Simulation summary

At the PBEsol+U level, NdS (Fm-3m) (+2.4% uniaxial strain along [001], other dimensions held) shows a net magnetization of 1.62 μB/atom.

At the MS2 level, SrBiSi2 (P4/mmm) (0.5 GPa) shows an electronic density of states near the Fermi level (within about 0.2 eV) of 0.608 states/eV per atom.

At the r2SCAN+D3(BJ) level, InGa3Se3S (P3m1) shows a V/N of 24.9 Å3/atom.

According to DFT (PBEsol), Li2AgIn (Fm-3m) has a min. optical phonon freq. at Γ (imag. as negative) of 87.36 1/cm.

According to PBE+U, ordered ZnS0.5Se0.5 (P3m1) (+0.5% isotropic strain within the (0001) plane) has a V/N of 21.6 Å3/atom.

According to LDA (VWN), ZrPtS4 (P2/m) has a theoretical VBM–CBM gap of 0.48 eV.

At the DFT (PBE) level, ordered AgCl0.5Br0.5 (Imma) (+2.4% isotropic strain within the (001) plane) shows a strain-induced change in total energy of 2.650 meV/atom and an average in-plane stress (σxx + σyy)/2 (tensile > 0) of 0.849 GPa.

At the SevenNet-l3i5 (machine-learned potential) level, CsVBr3 (P63/mmc) (+4.5% biaxial strain in the (10-10) plane) (remark: not the ground state) shows a V/N of 36.4 Å3/atom. In experiments on unstrained CsVBr3 (P63/mmc), the volume is 31.36 Å³/atom (diffraction).

At the PBE0 level, cubic diamond (carbon) shows a theoretical VBM–CBM gap of 6.08 eV. Measurements on C (Fd-3m) find a band gap of 5.5 eV (diamond, 298 K).

At the RPBE level, ordered AlP0.5As0.5 (P-4m2) shows a V/N of 22.8 Å3/atom.

At the r2SCAN meta-GGA level, anti-K2NiF4-type Ca4As2O shows a C33 of 119.3 GPa, a C44 of 41.52 GPa, a Voigt-Reuss-Hill Poisson ratio ν_VRH of 0.206, a polycrystalline longitudinal sound velocity of 6.022 km s⁻¹, an aggregate shear-wave velocity VS of 3.665 km s⁻¹ and a θD from the mean sound velocity of 425.4 K.

According to PET-MAD-S 1.6 (machine-learned potential), tantalum dioxide fluoride (P4_2/mmc) has a V/N of 15.0 Å3/atom.